Computed values

TaV2Co6Ni3 in R-3m by WC → calculated E_gap 0.0 eV
BrClCsLi in P4/nmm, #129 by HSE06+D3(BJ) → calculated E_gap 5.3 eV
HfO8Ti2V in Pm, #6 by HSEsol → calculated E_gap 2.6 eV
In4NSb3 in P-43m, #215 by HSE06 → calculated E_gap 0.0 eV
orthorhombic O3RuSr by r2SCAN → calculated E_gap 0.0 eV; vs experiment: band gap 0 eV (a metal, no gap)
(001)-oriented monoclinic CuF2 surface in P21/c, #14, 9.4 Å slab by r2SCAN → calculated E_gap 0.0 eV
MoO12Te2W in P4/mmm, #123 by PBEsol → calculated E_gap 0.3 eV
(110)-oriented Cs2Pt3S2Se2 surface in Fmm2, #42, 5.6 Å slab by PBE0@PBE (remark: doubtful: the step to a band edge, which was taken from another method's bands, may not hold here) → calculated E_gap 1.8 eV
Fe, (111) film, ~8 Å thick, outermost Fe replaced by Ag by LDA → calculated E_gap 0.0 eV
Cs2PbGeI6 in Fm-3m by r2SCAN → calculated E_gap 1.0 eV
HfO4Si in C2, #5 by HSE06@PBE → calculated E_gap 6.2 eV; vs experiment: HfO4Si (amorphous): band gap 6.0 eV
3R-MoSSe in R3m, sheet, 2 layers by LDA (VWN) → calculated E_gap 0.9 eV; vs experiment: MoSSe (Janus 1H monolayer, P3m1): optical gap 1.75 eV (monolayer, 77 K, photoluminescence)